Simulation summary

1. Mg3Y3RhAgAu (P-6): r2SCAN atomic volume 22.3 A^3/atom
2. NbMoSeTe3 (P-6m2, No. 187), uniaxial [1-100] strain of -1.5%: rev-vdW-DF2 atomic volume 24.4 A^3/atom
3. LiMgPdSn-type CrFeCoGe: PBEsol atomic volume 11.2 A^3/atom
4. C5H7N3O3 (P2_1/c, No. 14), at 2 gigapascals: optB88-vdW atomic volume 8.2 A^3/atom [experiment: C5H7N3O3 (P21/c) at ambient pressure: volume = 9.51 Å³/atom (120 K, diffraction)]
5. Rb2GeBr2I2 (I4/mmm, No. 139), -2% equibiaxial strain in (001): HSE06 atomic volume 39.3 A^3/atom
6. γ-MgH2 (Pbcn), +1.6% uniaxial strain along [010]: MACE-MPA-0 (machine-learned potential) atomic volume 10.2 A^3/atom [experiment: unstrained MgH2 (P42/mnm): volume = 10.27 Å³/atom (diffraction)]
7. Ru6PtNi2 (P-3m1), at 3 GPa: r2SCAN atomic volume 13.1 A^3/atom
8. Hf4SiC3 (P6_3/mmc, No. 194): r2SCAN atomic volume 14.0 A^3/atom
9. FeSi5 (I4/mcm, No. 140): CHGNet 0.3.0 (machine-learned potential) atomic volume 13.2 A^3/atom
10. Rh2AlInO8 (P-1, No. 2): PET-OMat-S (machine-learned potential) atomic volume 11.0 A^3/atom
11. Ge5SnSTeSe4 (Cm): PBEsol atomic volume 23.0 A^3/atom
12. BaSb (P6_3/mmc, No. 194): vdW-DF-C09 atomic volume 41.3 A^3/atom
13. LaY2O4 (Cmcm), -0.75% biaxial strain in the (001) plane: HISS atomic volume 14.5 A^3/atom
14. Cs2BaCdAs2 (C2, No. 5): r2SCAN atomic volume 39.4 A^3/atom
15. MgBi4O8 (P-1, No. 2): r2SCAN+D3(BJ) atomic volume 14.9 A^3/atom
16. Ni2Cu4SnBi7 (Pm, No. 6): r2SCAN atomic volume 22.3 A^3/atom